Calculated properties

r2SCAN meta-GGA gives Al4La3Ge2 [C2/m, no. 12] an a-axis lattice constant of 11.69 Å, a unit-cell parameter b of 4.331 Å and a unit-cell edge length c of 8.752 Å.
r2SCAN meta-GGA predicts that a substitutional tungsten impurity at the molybdenum site (site 1 of 2) in Mo2NbTa4C7 [Cm, no. 8] (site fraction 1/6) has an a-axis lattice constant of 10.44 Å, a unit-cell parameter b of 3.138 Å, a unit-cell edge length c of 9.411 Å, an average of the 6 shortest interatomic distances from the doping site of 2.203 Å and a per-atom volume change ΔV/V0 of 0.172 %.
HSE06 hybrid DFT predicts that YGe2NbO6 [Amm2, no. 38] has an a-axis lattice constant of 7.915 Å, a unit-cell parameter b of 6.286 Å, a unit-cell edge length c of 6.100 Å, a density of 4.629 g/cm³, a mean nearest-neighbor separation of 1.901 Å and a closest atom–atom distance of 1.778 Å.
r2SCAN meta-GGA gives a substitutional aluminum impurity at the cobalt site in NiPdCoMn [P42/mmc, no. 131] (site fraction 1/8) an a-axis lattice constant of 3.762 Å, a unit-cell edge length c of 7.242 Å, an average of the 12 shortest interatomic distances from the doping site of 2.649 Å and a per-atom volume change ΔV/V0 of 0.133 %.
r2SCAN meta-GGA predicts that a substitutional gold impurity at the platinum site (9-fold site) in NiPt2HfSi4 [Pm, no. 6] (site fraction 1/8) has an a-axis lattice constant of 5.416 Å, a unit-cell parameter b of 3.718 Å, a unit-cell edge length c of 5.971 Å, an average of the 9 shortest interatomic distances from the doping site of 2.706 Å and a per-atom volume change ΔV/V0 of 0.787 %.
r2SCAN meta-GGA gives a substitutional aluminum impurity at the gallium site in Ga2Mo2C [P63/mmc, no. 194] (site fraction 1/16) an a-axis lattice constant of 3.038 Å, a unit-cell edge length c of 18.04 Å, an average of the 10 shortest interatomic distances from the doping site of 2.889 Å and a per-atom volume change ΔV/V0 of -0.063 %.
r2SCAN meta-GGA predicts that Ta substituting for Mo in α-MoB2 [P6/mmm] (1 in 8) has an a-axis lattice constant of 3.027 Å, a unit-cell edge length c of 3.331 Å, an average of the 12 shortest interatomic distances from the doping site of 2.419 Å and a per-atom volume change ΔV/V0 of 0.627 %.
DFT (PBEsol) gives a substitutional cobalt impurity at the copper site in stannite MnCu2GeSe4 (site fraction 1/8) an a-axis lattice constant of 5.601 Å, a unit-cell edge length c of 11.00 Å, an average of the 4 shortest interatomic distances from the doping site of 2.317 Å and a per-atom volume change ΔV/V0 of -0.092 %.
r2SCAN meta-GGA gives a substitutional indium impurity at the zinc site in ZnCr4C2P [P-6m2, no. 187] (site fraction 1/4) (remark: doubtful) an a-axis lattice constant of 2.956 Å, a unit-cell edge length c of 11.89 Å, an average of the 12 shortest interatomic distances from the doping site of 2.872 Å and a per-atom volume change ΔV/V0 of 5.879 %.
r²SCAN+D3(BJ) predicts that Al3Ga5TeSe7 [P3m1, no. 156] has an a-axis lattice constant of 3.792 Å and a unit-cell edge length c of 32.62 Å.
r2SCAN meta-GGA predicts that HgCd7S6Te2 [P3m1, no. 156] has an a-axis lattice constant of 4.283 Å and a unit-cell edge length c of 27.94 Å.
r2SCAN meta-GGA predicts that Sn substituting for In (site 1 of 7) in In7N2PAs4 [Imm2] (7.14% Sn) has an a-axis lattice constant of 4.081 Å, a unit-cell parameter b of 4.109 Å, a unit-cell edge length c of 39.91 Å, an average of the 2 shortest interatomic distances from the doping site of 2.217 Å and a per-atom volume change ΔV/V0 of 0.504 %.
r2SCAN meta-GGA predicts that Mg6Ba2Ge3 [P31m, no. 157] has an a-axis lattice constant of 8.501 Å and a unit-cell edge length c of 4.627 Å.
r2SCAN meta-GGA gives a substitutional silicon impurity at the tin site in chalcopyrite SnMgSb2 (site fraction 1/10) an a-axis lattice constant of 6.543 Å, a unit-cell edge length c of 12.81 Å, an average of the 4 shortest interatomic distances from the doping site of 2.604 Å and a per-atom volume change ΔV/V0 of -1.402 %.
Experimentally, Mn4C (Pm-3m) has a = 3.873 Å (X-ray powder diffraction). r2SCAN meta-GGA gives Mn4C [Pm-3m, no. 221] an a-axis lattice constant of 3.937 Å.
DFT (PBEsol) gives Eu5Pd2 [C2/c] an a-axis lattice constant of 16.54 Å, a unit-cell parameter b of 6.595 Å, a unit-cell edge length c of 7.627 Å, a density of 7.829 g/cm³, a mean nearest-neighbor separation of 2.956 Å and a lattice parameter β (conventional cell) of 97.31 °.
r2SCAN meta-GGA gives a substitutional tantalum impurity at the niobium site in MoW2Nb [Fm-3m, no. 225] (12.5% Ta doping) an a-axis lattice constant of 6.386 Å, an average of the 8 shortest interatomic distances from the doping site of 2.769 Å and a per-atom volume change ΔV/V0 of 0.143 %.
r²SCAN+D3(BJ) gives a substitutional phosphorus impurity at the sulfur site (next to 2 Hf and 1 V) in VZrHf2S8 [P2/m, no. 10] (site fraction 1/16) an a-axis lattice constant of 6.192 Å, a unit-cell parameter b of 3.575 Å, a unit-cell edge length c of 11.60 Å, an average of the 3 shortest interatomic distances from the doping site of 2.505 Å and a per-atom volume change ΔV/V0 of 0.490 %.
r2SCAN meta-GGA predicts that a substitutional iodine impurity at the selenium site (next to 4 Cd) in Cd4Mg2S3Se3 [P3m1, no. 156] (site fraction 1/12) has an a-axis lattice constant of 4.226 Å, a unit-cell edge length c of 20.72 Å, an average of the 4 shortest interatomic distances from the doping site of 2.995 Å and a per-atom volume change ΔV/V0 of 1.888 %.
r2SCAN meta-GGA gives a substitutional iron impurity at the ruthenium site in Al6PtNi3Ru2 [P4/mmm, no. 123] (site fraction 1/8) an a-axis lattice constant of 2.999 Å, a unit-cell edge length c of 16.93 Å, an average of the 14 shortest interatomic distances from the doping site of 2.687 Å and a per-atom volume change ΔV/V0 of -0.601 %.
r2SCAN meta-GGA predicts that Ga6PAs5 [Pmm2] has an a-axis lattice constant of 3.980 Å, a unit-cell parameter b of 11.96 Å and a unit-cell edge length c of 5.625 Å.
r2SCAN meta-GGA predicts that Ga substituting for In in Ag3In [I4/mmm] (12.5% Ga) (remark: doubtful: the k-mesh, or the interpolation on it, may be too coarse) has an a-axis lattice constant of 4.145 Å and a unit-cell edge length c of 8.469 Å.
r2SCAN meta-GGA predicts that a substitutional iron impurity at the gallium site (next to 6 Ga and 6 Ti) in Ga2TaTi3N2 [P3m1, no. 156] (site fraction 1/8) has an a-axis lattice constant of 2.999 Å, a unit-cell edge length c of 13.43 Å, an average of the 12 shortest interatomic distances from the doping site of 2.877 Å and a per-atom volume change ΔV/V0 of -0.176 %.
r2SCAN meta-GGA gives a substitutional lithium impurity at the zinc site (next to 4 Ta and 8 Zn) in Zn2CuTa [P4mm, no. 99] (site fraction 1/16) an a-axis lattice constant of 2.810 Å, a unit-cell edge length c of 7.190 Å, an average of the 12 shortest interatomic distances from the doping site of 2.755 Å and a per-atom volume change ΔV/V0 of -0.025 %.
As measured, USeO5 (P21/m) has a = 5.408, b = 9.278, c = 4.255 Å (diffraction, on the paper's own axes). r²SCAN+D3(BJ) predicts that USeO5 [P21/m] has an a-axis lattice constant of 4.239 Å, a unit-cell parameter b of 9.319 Å, a unit-cell edge length c of 5.352 Å, a density of 6.254 g/cm³, a mean nearest-neighbor separation of 1.738 Å and a lattice parameter β (conventional cell) of 94.41 °.
When As2Te3 (C2/m) is measured, a = 14.337, b = 4.015, c = 9.887 Å (powder diffraction, on the paper's own axes). r²SCAN+D3(BJ) predicts that alpha-As2Te3 [C2/m] has an a-axis lattice constant of 14.62 Å, a unit-cell parameter b of 4.014 Å and a unit-cell edge length c of 9.995 Å.
HSE06 hybrid DFT gives a substitutional zinc impurity at the lithium site in LiKSO4 [P31c, no. 159] (site fraction 1/6) an a-axis lattice constant of 5.181 Å, a unit-cell edge length c of 8.815 Å, an average of the 4 shortest interatomic distances from the doping site of 2.325 Å and a per-atom volume change ΔV/V0 of 1.984 %.
DFT (PBEsol) predicts that Fe4Pt2Pd5Ni5 [Cm] has an a-axis lattice constant of 10.42 Å, a unit-cell parameter b of 7.485 Å, a unit-cell edge length c of 5.223 Å and a lattice parameter β (conventional cell) of 91.95 °.
r²SCAN+D3(BJ) predicts that ordered Hf0.8Zr0.2S2 [P-3m1, no. 164] has an a-axis lattice constant of 3.637 Å and a unit-cell edge length c of 29.36 Å.
r2SCAN meta-GGA gives a substitutional tin impurity at the platinum site (site 1 of 2) in AlPt2 [Pnma, no. 62] (site fraction 1/16) an a-axis lattice constant of 5.411 Å, a unit-cell parameter b of 4.108 Å, a unit-cell edge length c of 8.041 Å, an average of the 13 shortest interatomic distances from the doping site of 2.867 Å and a per-atom volume change ΔV/V0 of 2.075 %.
r2SCAN meta-GGA gives AuHf6As2 [P-62m, no. 189] an a-axis lattice constant of 7.453 Å, a unit-cell edge length c of 3.683 Å, a density of 13.29 g/cm³, a mean nearest-neighbor separation of 2.783 Å and a closest atom–atom distance of 2.688 Å.
r2SCAN meta-GGA gives Cu5Ta [P4/mmm, no. 123] an a-axis lattice constant of 2.730 Å, a unit-cell edge length c of 10.14 Å, a density of 10.95 g/cm³, a mean nearest-neighbor separation of 2.523 Å and a closest atom–atom distance of 2.479 Å.